DFT results

- ordered AlAs₀.₄Sb₀.₆ (space group R3m), neutral Al monovacancy (V_Al) (site 5 of 5), 40-atom host supercell: PBEsol (remark: doubtful) net spin moment of the cell 0.183 μB, largest spin moment on one atom 0.049 μB
- Rh₃NiGa₂ (space group P4/mmm), (1 1 0) face, film thickness 8.4 Å: r2SCAN+rVV10 surface energy 2.05 J/m²
- LaNdAl₂O₂Se₄ (space group Cm): MACE-MPA-0 (machine-learned potential) bulk modulus 84 GPa
- NbWGeSi₃ (space group P4mm), neutral W-on-Nb antisite defect (W_Nb), 24-atom host supercell: PBEsol density of states within about 0.4 eV of the Fermi level 0.251 states/eV per atom
- CsVN₂ (space group Fd-3m): vdW-DF-cx (remark: doubtful) hole mass (harmonic mean over directions) 0.259 m_e
- LuCd, thin (110)-oriented layer, around 13 angstroms thick, outermost cadmium swapped out for palladium: r²SCAN density of states within about 0.2 eV of the Fermi level 0.635 states/eV per atom
- Fe3Si (space group Fm-3m), Ta substituting for Fe (next to 4 Fe and 4 Si), 1 in 24: r²SCAN substitution energy 0.58 eV
- KZnSb (space group P-6m2), (11-20) surface, 4.5 Å film: optPBE-vdW electron affinity 2.64 eV
- KInI₃ (space group R3): PET-OMAD-S+D3(BJ) (machine-learned potential) energy of formation -1.15 eV per atom
- Zr₃Al₂O (space group P4₁32), (0 0 1) face, film thickness 7.3 Å: r2SCAN+rVV10 density of states within about 0.2 eV of the Fermi level 0.624 states/eV per atom
- Pd₂AgZn (space group Fm-3m), neutral Ag-on-Pd antisite defect (Ag_Pd), 32-atom supercell, elemental reference states: HSE06 (remark: doubtful: it includes the strain energy of another functional's geometry) defect formation energy 1.03 eV
- MoB (space group C2/c), Pt substituting for Mo, 1 in 14: r²SCAN lattice constant a 3.162 Å, lattice constant b 8.498 Å, lattice constant c 3.079 Å, mean distance from the doped site to its 7 nearest neighbours 2.371 Å, change in volume per atom 0.426 %
- SrMnSi (space group P4/nmm): PBEsol+DMFT largest lasting moment of a d shell in the paramagnet 2.436 μB, largest instantaneous moment of a d shell 2.915 μB
- WCo₄Rh₄ (space group Cm): r2SCAN+rVV10 net moment 1.00 μB per atom
- KSrBr₃ (space group R-3): LDA theoretical widest gap near the Fermi level 4.226 eV, theoretical gap between filled and empty levels 4.226 eV
- CdSn₂Se₂S (space group I4/mmm): SevenNet-l3i5 (machine-learned potential) (remark: doubtful: it includes the strain energy of another functional's geometry) energy of mixing from CdSn2S3 and CdSn2Se3 in the I4/mmm structure 1.448 meV/atom
- PtNi6Zn2 (space group C2/m): PBEsol+DMFT largest lasting moment of a d shell in the paramagnet 0.250 μB, largest instantaneous moment of a d shell 1.002 μB, mass enhancement of the quasiparticles 2.002
- ordered Sn₀.₅Si₀.₅O₂ (space group Cmmm), (0 1 0) face, film thickness 12.9 Å: LDA electron affinity 5.98 eV
- MgLa₂TiO₆ (space group P2₁/c), Ce-for-La substitution (Ce_La), 1-in-8 replacement: HSE06 (remark: doubtful) theoretical widest gap near the Fermi level 2.596 eV
- RbKAg2Te2 (space group P-3m1), Mn substituting for Ag, 1 in 8: r²SCAN lattice constant a 4.794 Å, lattice constant c 10.10 Å, mean distance from the doped site to its 3 nearest neighbours 2.728 Å, change in volume per atom 1.099 %
- CoPd₂ (space group I4/mmm), (0 0 1) face, film thickness 11.1 Å: r2SCAN+rVV10 density of states within about 0.2 eV of the Fermi level 0.669 states/eV per atom, spin polarisation near the Fermi level -51.07 %, largest spin moment on one atom 2.253 μB
- epsilon1-tricopper germanide (space group Pmmn), (0 0 1) face, film thickness 9.0 Å: HSE06 density of states within about 0.2 eV of the Fermi level 0.243 states/eV per atom
- Cs4TeHI (space group I4mm), neutral Cs vacancy (next to 2 H), 35-atom cell, from the pure elements: r2SCAN+D3(BJ)-ATM (remark: doubtful: it includes the strain energy of another functional's geometry) defect formation energy 2.71 eV
- BaTaNO2 (space group Imma): PBEsol onset of strong absorption (10 per μm) 1.846 eV, reflectance at 589 nm 26.11 %, refractive index at 589 nm 2.955, extinction coefficient at 589 nm 0.596, refractive index at 193 nm 1.946, extinction coefficient at 193 nm 0.930
- Al₂B₂P₃As (space group P3m1), (11-20) face, film thickness 7.0 Å: r²SCAN electron affinity 4.05 eV
- Co₅Pd₂Ni (space group R3m): PBEsol+DMFT largest lasting moment of a d shell in the paramagnet 1.174 μB, largest instantaneous moment of a d shell 1.754 μB
- CuNbSe₃ (space group R-3): PBEsol volume 19.7 Å³ per atom
- platinum digermanide (space group Pnnm), (1 1 0) face, film thickness 4.2 Å: HSEsol theoretical band gap 0.00 eV [experiment: bulk PtGe2 (Pnnm): band gap = 0 eV (metallic, no gap)]
- SnS (space group I4/m), (100) surface, 11.1 Å film: HISS theoretical smallest direct gap 2.371 eV [experiment: bulk SnS (orthorhombic puckered-layer (Pmcn), Pnma): smallest direct gap = 1.28 eV (300 K, polarized reflection/transmission)]
- MgAgBi (space group F-43m), (1 1 0) face, film thickness 16.4 Å: HSE06 theoretical band gap 0.00 eV
- Zr₃GaN (space group Cmcm), (1 1 0) face, film thickness 6.4 Å: r²SCAN mean distance to the nearest neighbour 2.280 Å, distance between the film's outermost nuclei 5.242 Å, shortest distance between two atoms 2.059 Å
- La₂Cu₃GaGe₄ (space group P-4m2), neutral Ga-on-Ge antisite defect (Ga_Ge) (site 3 of 3), 30-atom supercell, elemental reference states: BEEF-vdW (remark: doubtful: it includes the strain energy of another functional's geometry) defect formation energy -0.01 eV